First-principles data

compound; symmetry; system; measured; method; result
CsCu3P2; P63/mmc; -; -; r2SCAN; net spin moment 0.00 μB/atom
TmPt4In; F-43m; -; -; PBEsol, harmonic; "lowest Γ-point optical phonon frequency (PBEsol, negative if imaginary) -52 cm⁻¹; PBEsol maximum zone-center phonon frequency without the nonanalytic term 254 cm⁻¹; PBEsol frequency of the softest cell-doubling mode (negative values denote imaginary modes) -55 cm⁻¹; largest imaginary phonon frequency from PBEsol (shown as negative, 0 if none) -55 cm⁻¹; PBEsol highest phonon frequency ω_max 254 cm⁻¹"
Li2EuSiO4; I-42m; -; -; r2SCAN; "mass density 4.84 g/cc; ΔE vs. competing phases 5 meV/atom; cohesive energy 5.53 eV/atom"
LaLuTa2O8; C2; -; -; r2SCAN; net spin moment 0.00 μB/atom
BiCrO4; I41/a; substrate: LaAlO3(001); -; r2SCAN+U; "epitaxial strain on cubic LaAlO3(001) (best simple lattice match) 5.2 %; film strain for the best lattice match to cubic LaAlO3(001) without symmetry breaking 5.2 %; in-plane strain ε at the best symmetry-conserving simple match to a cubic LaAlO3(001) substrate 5.2 %; minimum matching area on cubic LaAlO3(001) (misfit ≤ 2%) 129 Å²"
MgSiO2(OH)2; Pm; -; -; r2SCAN+D3; atomic volume 7.1 Å³/atom
CaLa3CuSb4; R3m; -; -; PBE; net spin moment 0.00 μB/atom
K4HgP2; R-3m; -; volume = 35.78 Å³/atom (diffraction); HSE06; atomic volume 36.2 Å³/atom
CeOs2B2C; I4/mmm; -; -; r2SCAN; calculated bandgap energy 0.00 eV
CsAuSb; Cmcm; -; -; HSEsol; atomic volume 37.9 Å³/atom
chromatite (calcium chromate); -; -; density = 3.12 g/cm³; r2SCAN; "mass density 3.17 g/cc; ΔE vs. competing phases -173 meV/atom; cohesive energy 5.35 eV/atom"
L12 Pt3Ga; -; -; -; r2SCAN; bulk modulus K 241 GPa
LiCaBO3; P-1; -; -; r2SCAN; net spin moment 0.00 μB/atom
chalcopyrite silver aluminum selenide; I-42d; -; -; HSE06; net spin moment 0.00 μB/atom
Ba7PdZn; C2/m; -; -; r2SCAN; "largest local moment 0.19 μ_B; magnetization 0.04 T; magnitude of the spin polarisation P at the Fermi energy 4 %; energy gain of the FM state over the most stable alternative spin configuration 69 meV per magnetic atom"
Ta4V2Ni3Si3; Amm2; -; -; r2SCAN; E_f -0.55 eV/atom
Y5FeSb3; P63/mcm; -; -; r2SCAN; "largest local moment 2.47 μ_B; magnetization 0.01 T; magnitude of the spin polarisation P at the Fermi energy 18 %; energy gain of the FM state over the most stable alternative spin configuration 91 meV per magnetic atom"
Cr3Hf4S8; C2/m; -; -; r2SCAN; "largest local moment 3.49 μ_B; magnetization 0.51 T; magnitude of the spin polarisation P at the Fermi energy 16 %; energy gain of the FM state over the most stable alternative spin configuration 9 meV per magnetic atom"
Ba2SrCu3O6; C2/m; -; -; r2SCAN; E_f -1.87 eV/atom
LaFe2Ge2; I4/mmm; -; -; r2SCAN; "largest local moment 2.86 μ_B; magnetization 0.69 T; magnitude of the spin polarisation P at the Fermi energy 41 %; energy gain of the FM state over the most stable alternative spin configuration 11.9 meV per magnetic atom"
Tl2Cd3Se4; Pmc21; -; -; r2SCAN+rVV10; E_f -0.58 eV/atom
Ca3MgCo2Ni6; R3m; -; -; r2SCAN; "largest local moment 1.79 μ_B; magnetization 0.31 T; magnitude of the spin polarisation P at the Fermi energy 48 %; energy gain of the FM state over the most stable alternative spin configuration 67.1 meV per magnetic atom"
Eu2RuGe; Amm2; -; -; r2SCAN; calculated bandgap energy 0.00 eV
monoclinic Rb2KYF6; -; -; -; r2SCAN; atomic volume 19.8 Å³/atom
Cs2Mn4Sb3H; Amm2; -; -; a test of r2SCAN+rVV10's magnetic order (no splitting calculated); mean altermagnetic spin-splitting energy calculated with the HSE06 hybrid functional 0.000 eV
LiCu3Si; R3m; -; -; r2SCAN; "mass density 6.44 g/cc; ΔE vs. competing phases 57 meV/atom; cohesive energy 3.71 eV/atom; DOS at the Fermi level 0.23 per eV per atom"
ordered W0.25Mo0.75O3; Pm; -; -; r2SCAN; E_f -2.07 eV/atom
Li6LuSb3; R-3m; -; -; r2SCAN+rVV10; atomic volume 19.1 Å³/atom
RbCu2F5; C2/c; -; -; r2SCAN+rVV10; E_f -2.18 eV/atom
Na2H(BH4); Pc; -; -; r2SCAN; bulk modulus K 14 GPa
ThPtGe; P63/mmc; -; -; r2SCAN; "mass density 12.67 g/cc; ΔE vs. competing phases 7 meV/atom; cohesive energy 6.36 eV/atom; DOS at the Fermi level 0.29 per eV per atom"
ordered Sc0.5Al0.5N; R-3m; -; -; PBE; calculated smallest direct gap 2.57 eV